Calculated properties

PBEsol predicts that Sr3SnSe (Pm-3m) has a Hill shear modulus of 19.68 GPa, an E_Hill of 48.63 GPa, a c11 of 83.37 GPa, a c12 of 4.32 GPa, a c44 of 11.84 GPa and a ν_VRH of 0.236.
PET-OMAD-S (machine-learned potential) gives Sr2Sc2Se5 (Ima2) a Hill shear modulus of 17.44 GPa, an E_Hill of 46.32 GPa, a ν_VRH of 0.328, a longitudinal wave velocity of the polycrystalline aggregate of 3.973 km s⁻¹, an isotropic aggregate VS of 2.010 km s⁻¹ and a Debye temperature from elastic constants of 220.3 K.
PBEsol predicts that AlNO8SiY4 (P21/c) has a Hill shear modulus of 66.58 GPa, an E_Hill of 172.8 GPa, a ν_VRH of 0.297, a longitudinal wave velocity of the polycrystalline aggregate of 7.091 km s⁻¹ and an isotropic aggregate VS of 3.807 km s⁻¹.
PET-OMat-S (machine-learned potential) gives W4NiRhAl6 (P-3m1) a Hill shear modulus of 95.31 GPa, an E_Hill of 243.0 GPa, a c11 of 309.9 GPa, a c12 of 90.80 GPa, a c13 of 106.9 GPa and a c33 of 406.1 GPa.
PET-MAD-S 1.6 (machine-learned potential) gives Hf2Hg3Rh (P4mm) a Hill shear modulus of 28.67 GPa, an E_Hill of 78.73 GPa, a c11 of 139.6 GPa, a c12 of 81.21 GPa, a c13 of 96.20 GPa and a c33 of 109.5 GPa.
MACE-MPA-0 (machine-learned potential) gives AlInO8W2 (P-3m1) a Hill shear modulus of 31.34 GPa, an E_Hill of 75.97 GPa, a c11 of 136.0 GPa, a c12 of 49.63 GPa, a c13 of 15.42 GPa and a c33 of 41.93 GPa.
PET-OMat-S (machine-learned potential) predicts that wurtzite aluminum antimonide (P63mc) has a Hill shear modulus of 28.14 GPa, an E_Hill of 70.38 GPa, a total-energy difference E − E_Pa-3 of -107.5 meV/atom, a ν_VRH of 0.251, a HV (empirical estimate) of 4.249 GPa and a longitudinal wave velocity of the polycrystalline aggregate of 4.549 km s⁻¹. Measurements on AlSb (F-43m) find a shear modulus of 31.9 GPa, a Poisson's ratio of 0.268 (isotropic average of measured elastic constants), a Knoop hardness of 4 GPa and a longitudinal speed of sound of 4.91 km/s. Measurements on AlSb (zincblende, F-43m) find a Young's modulus of 79.4 GPa (isotropic polycrystal average).
PET-OMat-S (machine-learned potential) predicts that Cu4Ga4HfPd4Ti2Zr (I-42m) has a Hill shear modulus of 21.27 GPa, an E_Hill of 60.74 GPa, a c11 of 149.8 GPa, a c12 of 134.3 GPa, a c13 of 137.7 GPa and a c33 of 147.0 GPa.
PBEsol gives cadmium orthosilicate (Cd2SiO4) (Pbam) a Hill shear modulus of 59.35 GPa, an E_Hill of 160.7 GPa, a ν_VRH of 0.354, a longitudinal wave velocity of the polycrystalline aggregate of 6.151 km s⁻¹ and an isotropic aggregate VS of 2.926 km s⁻¹.
MACE-MPA-0 (machine-learned potential) predicts that Cu2Ta3 (I4/mmm) has a Hill shear modulus of 56.63 GPa, an E_Hill of 155.3 GPa, a c11 of 242.3 GPa, a c12 of 188.6 GPa, a c13 of 156.1 GPa and a c33 of 335.2 GPa.
PET-OMat-S (machine-learned potential) gives Sc4SiPS2 (Cccm) a Hill shear modulus of 59.70 GPa, an E_Hill of 147.5 GPa, a highest Γ-point phonon frequency of the simulation cell of 355.9 cm^-1, an energy per atom referenced to the I-4m2 atomic arrangement of 1.231 meV/atom, a ν_VRH of 0.235 and a longitudinal wave velocity of the polycrystalline aggregate of 7.169 km s⁻¹.
PET-OMAD-S (machine-learned potential) predicts that RuCuZn2 (R-3m) has a Hill shear modulus of 54.14 GPa, an E_Hill of 146.1 GPa, a total-energy difference E − E_P4/mmm of 124.2 meV/atom, a ν_VRH of 0.349, a longitudinal wave velocity of the polycrystalline aggregate of 4.967 km s⁻¹ and an isotropic aggregate VS of 2.390 km s⁻¹.
MACE-MPA-0 (machine-learned potential) predicts that Co10Au2In3Bi (Pmmm) has a Hill shear modulus of 54.42 GPa, an E_Hill of 145.2 GPa, a ν_VRH of 0.334, a longitudinal wave velocity of the polycrystalline aggregate of 4.429 km s⁻¹, an isotropic aggregate VS of 2.210 km s⁻¹ and a Debye temperature from elastic constants of 304.1 K.
PET-MAD-S 1.6+D3(BJ) (machine-learned potential) predicts that ordered InTe0.5Se0.5 (P3m1) (P3m1 ordering, 17% unlike pairs) has a Hill shear modulus of 14.90 GPa, an E_Hill of 37.76 GPa, a highest Γ-point phonon frequency of the simulation cell of 219.3 cm^-1, an E_rel (reference: P-6m2 ordering, 33% unlike pairs) of 3.227 meV/atom and a ν_VRH of 0.267.
LDA predicts that zinc aluminum telluride (ZnAl2Te4) (P-42m) has a Hill shear modulus of 23.42 GPa, an E_Hill of 59.19 GPa, a c11 of 60.97 GPa, a c12 of 35.36 GPa and a c13 of 30.22 GPa.
PET-OMat-S (machine-learned potential) gives Ag6Si (P4/mmm) a Hill shear modulus of 22.21 GPa, an E_Hill of 60.99 GPa, a c11 of 99.03 GPa, a c12 of 66.27 GPa, a c13 of 72.11 GPa and a c33 of 102.3 GPa.